First-principles data

When InAs (F-43m) is measured, the band gap is 0.41 eV (12 K, photoluminescence).
Task: estimate the HSE06 result for rock-salt InAs (Fm-3m).
Answer: theoretical bandgap 0.00 eV

Task: estimate the optB88-vdW result for the Te_Ga⁰ defect in silver gallium telluride (R3m, No. 160) (pure-element reservoirs, 28-atom supercell) (remark: doubtful: it includes the strain energy of another functional's geometry).
Answer: ΔE_f 1.16 eV

Task: estimate the r2SCAN result for the Cu_Zn defect in ZnGeH6 (R-3, No. 148) (1 out of 4).
Answer: density of states within about 0.4 eV of the Fermi energy 0.087 states/eV per atom

Task: estimate the BEEF-vdW result for K3LiIrO4 (C2/c, No. 15).
Answer: largest local spin magnetic moment μ_spin 1.647 Bohr magnetons

Q: What does HSE06 give for Zr13V2Ni12Al3 (Pm, No. 6) (far configuration)?
A: The density of states within about 0.4 eV of the Fermi energy is 0.532 states/eV per atom, the DOS spin polarization near E_F is -4.57 %, the total magnetic moment per cell is 4.786 Bohr magnetons and the largest local spin magnetic moment μ_spin is 2.726 Bohr magnetons.

Task: estimate the optPBE-vdW result for the Cl_O defect (2-fold site) in ZnP2O4H4 (Pmma, No. 51) (1 out of 16) (remark: doubtful: it includes the strain energy of another functional's geometry).
Answer: energy of substitution 4.35 eV

Task: estimate the PBEsol result for a MgCd2Hg2Te5(100) slab (Imm2, No. 44) (9.2 Å thick film).
Answer: electron affinity 4.07 eV

Experiment gives CuAlSe2 (chalcopyrite, I-42d) a band gap of 2.65 eV (110 K, direct).
Q: What does r²SCAN+D3(BJ) give for CuAu-ordered copper aluminum diselenide?
A: The theoretical largest eigenvalue gap in the neighborhood of the Fermi level is 1.581 eV and the theoretical energy separation between the highest filled and lowest empty states is 1.581 eV.

Task: estimate the r2SCAN result for a Zr4RuAlC2(11-20) slab (P-6m2, No. 187) (8.1 Å thick film).
Answer: density of states within about 0.2 eV of the Fermi energy 0.605 states/eV per atom

Task: estimate the HSE06 result for a zinc diphosphide(100) slab (Pna2_1, No. 33) (13.8 Å thick film).
Answer: surface energy 0.53 J m⁻²

Task: estimate the PBEsol result for Ag8Sn (I4/mmm, No. 139) (remark: without LO-TO splitting).
Answer: ω_max(Γ) 150 cm⁻¹

Task: estimate the HSE06 result for ordered WGe0.75Si1.25 (Amm2, No. 38).
Answer: density of states within about 0.4 eV of the Fermi energy 0.083 states/eV per atom